Calculated properties

According to GGA-PBEsol, tetragonal AuMoNb<sub>2</sub> (space group P4/mmm) has a bulk modulus of 210 GPa.
At the PET-OMat-S (machine-learned potential) level, rhombohedral Zn<sub>4</sub>PbSeTe<sub>4</sub> (space group R3m) shows a mean atomic volume of 31.2 Å³/atom.
At the HSE level, trigonal In<sub>3</sub>Rh<sub>2</sub> (space group P-3m1) (-0.8% strain applied along the [0001] axis) (remark: without LO-TO splitting) shows a highest phonon wavenumber at q = 0 (without LO–TO splitting) of 199 cm-1.
According to PET-OMat-S (machine-learned potential), tetragonal Rh<sub>2</sub>CuYC (space group P4/mmm) (remark: without LO-TO splitting) has a highest phonon wavenumber at q = 0 (without LO–TO splitting) of 439 cm-1.
At the HISS level, ReCrB2 (space group Amm2) shows a mean atomic volume of 8.9 Å³/atom.
According to GGA-PBEsol, Cs3Au2I (space group Immm) has a mean atomic volume of 48.9 Å³/atom.
According to PET-OMAD-S (machine-learned potential), rocksalt MgSe (-1.5% strain applied along the [111] axis) has a mean atomic volume of 20.0 Å³/atom.
According to HSE, Ti2ZnN (space group Cmcm) has a calculated bandgap energy of 0.00 eV.
At the r²SCAN level, rhombohedral Al<sub>2</sub>B<sub>2</sub>P<sub>3</sub>Sb (space group R3m) (remark: without LO-TO splitting) shows a highest phonon wavenumber at q = 0 (without LO–TO splitting) of 747 cm-1.
At the GGA-PBEsol level, gamma-H<sub>2</sub>CdO<sub>2</sub> (+1% equibiaxial strain in (001)) shows an ε<sub>s</sub> of 8.8.
At the r²SCAN level, orthorhombic Sc<sub>2</sub>Lu<sub>2</sub>S<sub>3</sub>O<sub>4</sub> (space group Amm2) shows a formation energy from the elements of -3.07 eV per atom.
According to HSE06+BSE, ScCdAlO4 (space group R3m) has a ground-state direct-exciton binding energy of 0.658 eV, a first bright exciton energy E<sub>X</sub> of 3.068 eV and a refractive index n at 589 nm with electron-hole interaction of 2.088.
According to HSE, Ta3Zr3CN2 (space group P3m1) (on the lattice of Ta3Nb3CN2) has an electronic DOS in a window of about ±0.2 eV centered on the Fermi energy of 0.377 states/eV per atom.
According to rVV10, monoclinic TaAlO<sub>4</sub> (space group C2/m) (remark: doubtful: it includes the strain energy of another functional's geometry) has a formation energy from the elements of -3.12 eV per atom.
At the SCAN level, triclinic ordered Ca<sub>3</sub>Al<sub>0.5</sub>Ga<sub>1.5</sub>As<sub>4</sub> (space group P1) (remark: doubtful: it includes the strain energy of another functional's geometry) shows an E<sub>mix</sub> (ref. Ca<sub>3</sub>Al<sub>2</sub>As<sub>4</sub> and Ca<sub>3</sub>Ga<sub>2</sub>As<sub>4</sub>, both C2/c) of 0.074 meV per atom.
According to SevenNet-0 (machine-learned potential), cubic PdGe (space group P2<sub>1</sub>3) has a mean atomic volume of 16.3 Å³/atom. Experimentally, PdGe (Pnma) has a volume of 15.75 Å³/atom (diffraction).
At the MACE-MPA-0 (machine-learned potential) level, orthorhombic SrNiGeZn<sub>2</sub> (space group Cmcm) shows a bulk modulus of 58 GPa.
According to GGA-PBEsol, orthorhombic Si<sub>3</sub>CSn<sub>2</sub> (space group Imm2) ((100) biaxial strain, ε<sub>∥</sub> = +1.5%, ε<sub>⊥</sub> = 0) has a calculated bandgap energy of 0.00 eV.
At the GGA-PBEsol level, triclinic MoMnTa<sub>8</sub> (space group P-1) shows a mean atomic volume of 16.7 Å³/atom.
According to MACE-MPA-0 (machine-learned potential), tetragonal AlRh<sub>4</sub>Ti<sub>5</sub> (space group P4/mmm) (remark: doubtful: the cell is unstable against strain in DFT) has an elastic stiffness constant C<sub>11</sub> of 157.9 GPa, an elastic stiffness constant C<sub>12</sub> of 177.3 GPa, an elastic stiffness constant C<sub>13</sub> of 132.2 GPa, an elastic stiffness constant C<sub>33</sub> of 176.7 GPa and an elastic stiffness constant C<sub>44</sub> of 50.32 GPa.
According to r²SCAN, Si (space group Cmcm) has an electronic DOS in a window of about ±0.2 eV centered on the Fermi energy of 0.360 states/eV per atom and an avg. Fermi velocity v<sub>F</sub> of 15.29 10⁵ m/s.
At the BLYP level, rhombohedral ordered Sr<sub>0.5</sub>Ca<sub>0.5</sub>Br (space group R-3m) (+1.5% strain applied along the [1-100] axis) shows a mean atomic volume of 42.0 Å³/atom.
At the MACE-MPA-0 (machine-learned potential) level, rhombohedral NbLa<sub>2</sub>NaO<sub>6</sub> (space group R3) shows an elastic stiffness constant C<sub>44</sub> of 35.78 GPa, a VRH Poisson's ratio of 0.231, a polycrystalline P-wave velocity of 4.532 km s⁻¹, a transverse wave speed c<sub>T</sub> in a polycrystalline solid of 2.680 km s⁻¹ and a Debye temperature from elastic constants of 357.8 K.
At the GGA-PBEsol level, inverse spinel Fe<sub>3</sub>O<sub>4</sub> (P = 15 GPa) (remark: doubtful: the run may have ended in a false, metastable or unconverged electronic or spin state) shows a frequency of the lowest Γ-point optical mode (negative values denote imaginary frequencies) of 166.4 cm-1.
According to HSE, tetragonal AlTi<sub>2</sub>Sb<sub>3</sub> (space group P-4m2) has an electronic DOS in a window of about ±0.2 eV centered on the Fermi energy of 0.359 states/eV per atom.
According to r²SCAN, NiAs-type CuSn (applied [0001]–[11-20] shear of +3%) has a mean NN distance of 2.588 angstrom, a d<sub>min</sub>(Sn–first shell) of 2.670 angstrom and a maximum first-shell bond length around tin of 2.728 angstrom.
According to PET-OMat-S+D3(BJ) (machine-learned potential), monoclinic ordered SrCaMgAs<sub>0.5</sub>P<sub>1.5</sub> (space group Cm) has a transverse wave speed c<sub>T</sub> in a polycrystalline solid of 3.222 km s⁻¹ and a Debye temperature from elastic constants of 366.5 K.
At the r²SCAN level, tetragonal ordered Cs<sub>0.5</sub>Na<sub>0.5</sub>MgAs<sub>0.75</sub>P<sub>0.25</sub> (space group I4mm) shows a frequency of the lowest Γ-point optical mode (negative values denote imaginary frequencies) of 56.38 cm-1, a mean clamped-ion dielectric constant of 6.066 and a static refractive index n(0) averaged over directions of 2.463.
At the optB88-vdW level, cubic Ru<sub>2</sub>HfGe (space group Fm-3m) shows a mean atomic volume of 15.4 Å³/atom.
According to r²SCAN, rhombohedral CuSrGe<sub>2</sub> (space group R-3m) has a mean atomic volume of 21.1 Å³/atom.
According to TM, Hf4PtPd (space group P4/mmm) has a formation energy from the elements of -0.61 eV per atom.
According to HSE06+D3(BJ), rhombohedral ordered In<sub>0.75</sub>Ga<sub>0.25</sub>Se<sub>0.5</sub>S<sub>0.5</sub> (space group R3m) has a frequency of the lowest Γ-point optical mode (negative values denote imaginary frequencies) of 23.58 cm-1.